DFT results

PbZnS2 (R3m)
functional: WC
remark: doubtful: it includes the strain energy of another functional's geometry
ΔHf: -0.56 eV per atom

ZnTe
functional: r²SCAN
remark: doubtful: it includes the strain energy of another functional's geometry
ΔHf: -0.57 eV per atom
measured: formation enthalpy -119.2 kJ/mol, or -0.6177 eV/atom (experimental value from handbooks)

Zn₂HfSnO₆ (Cm, no. 8)
functional: SevenNet-l3i5+D3(BJ) (machine-learned potential)
ΔHf: -2.13 eV per atom

Ca₃CdN₂I₂ (Cmm2, no. 35)
functional: PET-OMat-S (machine-learned potential)
ΔHf: -0.84 eV per atom

TaPtSe₄ (C2/c, no. 15)
functional: PBE+D3(BJ)
ΔHf: -0.49 eV per atom

NaLi₃PbO₄ (P1̄, no. 2)
functional: LDA
remark: doubtful: it includes the strain energy of another functional's geometry
ΔHf: -1.88 eV per atom

Hf₃ZrO₈ (Immm, no. 71)
functional: SevenNet-0 (machine-learned potential)
ΔHf: -3.51 eV per atom

GeSb₂Te₄ (R3m, no. 160)
functional: SevenNet-0 (machine-learned potential)
remark: doubtful: it includes the strain energy of another functional's geometry
ΔHf: -0.14 eV per atom
measured: GeSb2Te4 (layered tetradymite-like, R-3m): formation enthalpy -79.14 kJ/mol (298 K, silver-saturated, extrapolated from 455-505 K, EMF of galvanic cells)

MoTe₂ (P2₁/m, no. 11), two-dimensional (2D) nanosheet, 1 layer
functional: LDA
remark: doubtful: it includes the strain energy of another functional's geometry
ΔHf: -0.18 eV per atom

SnC₃Si₈ (Cm, no. 8)
functional: LDA
remark: doubtful: it includes the strain energy of another functional's geometry
ΔHf: 0.22 eV per atom

vacancy-ordered double perovskite Rb₂SnBr₆ (Fm3̄m, no. 225)
functional: PET-OMat-S (machine-learned potential)
ΔHf: -1.36 eV per atom

TiWO₅ (Pmn2₁, no. 31)
functional: revPBE
remark: doubtful: it includes the strain energy of another functional's geometry
ΔHf: -2.34 eV per atom